{"formula": "Ca2La2Ru", "sg": "P4/mmm, No. 123", "xc": "optB88-vdW", "volume [Å³ per atom]": 35.1}
{"formula": "Rb2IBrF2", "sg": "Cmcm, No. 63", "xc": "r2SCAN", "volume [Å³ per atom]": 28.5}
{"formula": "body-centered cubic molybdenum", "xc": "PET-OMat-S (machine-learned potential)", "volume [Å³ per atom]": 15.8, "observed": "volume 15.57 Å³/atom (diffraction)"}
{"formula": "AgInZrSe3", "sg": "P21/m, No. 11", "xc": "PBEsol", "volume [Å³ per atom]": 24.0}
{"formula": "chalcopyrite silver indium ditelluride", "case": "-1.6% biaxial strain in the (100) plane", "xc": "r²SCAN+SOC", "volume [Å³ per atom]": 33.7, "observed": "unstrained AgInTe2 (I-42d): volume 33.02 Å³/atom (diffraction)"}
{"formula": "Ti3SnO8", "sg": "C222, No. 21", "xc": "PBE0", "volume [Å³ per atom]": 11.9}
{"formula": "Ag3Sb", "sg": "Pmmn, No. 59", "case": "+2.25% biaxial strain in the (010) plane", "xc": "PET-OMat-S (machine-learned potential)", "volume [Å³ per atom]": 20.2, "observed": "unstrained Ag3Sb (Pmmn): volume 19.03 Å³/atom (diffraction)"}
{"formula": "Al3PSb2", "sg": "I-4m2", "xc": "LAK", "volume [Å³ per atom]": 27.1}
{"formula": "Cd2Sn2As2BiSb", "sg": "C2, No. 5", "case": "at 0.5 GPa", "xc": "SevenNet-l3i5+D3(BJ) (machine-learned potential)", "volume [Å³ per atom]": 31.1}
{"formula": "Sc8Si5C", "sg": "I-4, No. 82", "xc": "r2SCAN", "volume [Å³ per atom]": 18.6}
{"formula": "Cd3Nd", "sg": "Fm-3m, No. 225", "xc": "HSE12", "remark": "not the ground state", "volume [Å³ per atom]": 25.5}
{"formula": "ordered In0.8Al0.2As0.6Sb0.4", "sg": "R3m, No. 160", "xc": "MACE-MPA-0 (machine-learned potential)", "volume [Å³ per atom]": 30.9}
{"formula": "RhCu4", "sg": "I4/mmm, No. 139", "xc": "r2SCAN", "volume [Å³ per atom]": 12.0}
{"formula": "Mo6RuNi", "sg": "Pm-3, No. 200", "xc": "HSE06", "volume [Å³ per atom]": 14.6}
{"formula": "Hg3STe2", "sg": "Imm2, No. 44", "xc": "Stillinger-Weber (force field)", "volume [Å³ per atom]": 30.5}
{"formula": "Hf2SnN", "sg": "R3m", "xc": "PBEsol", "volume [Å³ per atom]": 16.3}
{"formula": "ordered In0.75Al0.25As0.75Sb0.25", "sg": "Pmm2, No. 25", "case": "at 1 GPa", "xc": "r2SCAN", "volume [Å³ per atom]": 27.9}
{"formula": "ScHfO", "sg": "P4/nmm", "xc": "r²SCAN+rVV10", "volume [Å³ per atom]": 14.7}
{"formula": "HfSn2S6", "sg": "R-3, No. 148", "case": "at 1 GPa", "xc": "r²SCAN+rVV10", "volume [Å³ per atom]": 22.3}
{"formula": "TiTa4Mo", "sg": "C2/m", "case": "-0.75% uniaxial strain along [100]", "xc": "PET-OMat-S (machine-learned potential)", "volume [Å³ per atom]": 17.6}
{"formula": "rutile-type ruthenium oxide", "xc": "PET-OMat-S (machine-learned potential)", "volume [Å³ per atom]": 10.6, "observed": "volume 10.45 Å³/atom (diffraction)"}
{"formula": "ordered Al0.5In0.5Te0.5S2.5", "sg": "P1, No. 1", "xc": "PBEsol", "volume [Å³ per atom]": 25.2}
{"formula": "SrSc2O4", "sg": "Ama2", "case": "+1% biaxial strain in the (010) plane", "xc": "MACE-MPA-0 (machine-learned potential)", "volume [Å³ per atom]": 17.9}
{"formula": "TaNb2WP4", "sg": "Pmm2, No. 25", "xc": "PET-OMat-S (machine-learned potential)", "volume [Å³ per atom]": 15.7}
{"formula": "VRh2Ir", "sg": "P4/mmm", "xc": "PBEsol", "volume [Å³ per atom]": 13.4}
{"formula": "ordered CdSn0.5Si0.5As2", "sg": "I-42m, No. 121", "xc": "MACE-MPA-0 (machine-learned potential)", "volume [Å³ per atom]": 27.1}
{"formula": "GaInN2", "sg": "Pmn21", "xc": "PBEsol", "volume [Å³ per atom]": 13.3}
{"formula": "scheelite lutetium vanadate", "xc": "optB86b-vdW", "volume [Å³ per atom]": 11.4, "observed": "LuVO4 (I41/amd): volume 12.80 Å³/atom (298 K, diffraction)"}
{"formula": "ordered In0.2Al0.8P", "sg": "I-4, No. 82", "xc": "PBEsol", "volume [Å³ per atom]": 21.3}
{"formula": "NiPd2Zn", "sg": "Fm-3m, No. 225", "xc": "PBEsol", "volume [Å³ per atom]": 13.1}
{"formula": "L12 Pt3Pb", "sg": "Pm-3m, No. 221", "xc": "r2SCAN", "volume [Å³ per atom]": 17.1, "observed": "volume 16.71 Å³/atom (diffraction)"}
{"formula": "ordered CaC2N2Se1.5S0.5", "sg": "P1, No. 1", "xc": "HSE06", "volume [Å³ per atom]": 19.1}